First-principles data

When CsEuCr2O8 in P-3m1 is calculated with DFT (r2SCAN), the volume is 20.2 A^3/atom. When Sr3Ge5 in Cmcm is calculated with DFT (r2SCAN), the volume is 25.8 A^3/atom. We ran DFT (r2SCAN) on Ca3Co4P4 in I-43m and found that its volume is 15.4 A^3/atom. When Cs2AgH3 in C2/c is calculated with DFT (r2SCAN), the volume is 26.1 A^3/atom. We ran DFT (r2SCAN) on RaPdF6 in R-3m and found that its volume is 15.3 A^3/atom. When hexagonal trisodium bismuthide in P63/mmc is calculated with r²SCAN+rVV10, the volume is 30.3 A^3/atom. When LiHf2VF11 in C2/m is calculated with r²SCAN+U, the volume is 13.6 A^3/atom. We ran r²SCAN+rVV10 on C11H14N4 in P-1 and found that its volume is 8.4 A^3/atom. We ran DFT (r2SCAN) on Zr3NiAl2N in Fd-3m and found that its volume is 15.5 A^3/atom. We ran DFT (r2SCAN) on CaY2In9 in P4/mmm and found that its volume is 24.9 A^3/atom. We ran DFT (r2SCAN) on Pa4PuO10 in R-3m and found that its volume is 13.6 A^3/atom. When Fe5RuAl6 in P2/m is calculated with DFT (r2SCAN), the volume is 12.5 A^3/atom. We ran r²SCAN+rVV10 on Y2MnTe4 in Fd-3m and found that its volume is 34.0 A^3/atom. Measurements on Si2C3H6Cl4 (P-1) find a volume of 15.90 Å³/atom (293 K, diffraction). When Si2C3H6Cl4 in P-1 is calculated with r²SCAN+rVV10, the volume is 15.3 A^3/atom. When La2RuIr3Ga4 in P-4m2 is calculated with DFT (r2SCAN), the volume is 19.0 A^3/atom. We ran DFT (r2SCAN) on Na3Np3PuS8 in R-3m and found that its volume is 25.3 A^3/atom. We ran DFT (r2SCAN) on KTi(CO3)(PO4) in P21 and found that its volume is 14.0 A^3/atom. We ran DFT (r2SCAN) on KSm(SO4)2·H2O in P21/c and found that its volume is 12.7 A^3/atom. When LaYS2 in P4/mmm is calculated with DFT (r2SCAN), the volume is 23.4 A^3/atom. We ran DFT (r2SCAN) on LaY2NpO8 in P2/m and found that its volume is 13.2 A^3/atom. When LaSn5 in Immm is calculated with DFT (r2SCAN), the volume is 28.4 A^3/atom. When Sr4Ag2Au5 in P2/m is calculated with DFT (r2SCAN), the volume is 26.5 A^3/atom. When Mg7ZnIn12 in P-1 is calculated with DFT (r2SCAN), the volume is 24.5 A^3/atom. When CaTiNbIr2 in I-4m2 is calculated with DFT (r2SCAN), the volume is 20.0 A^3/atom.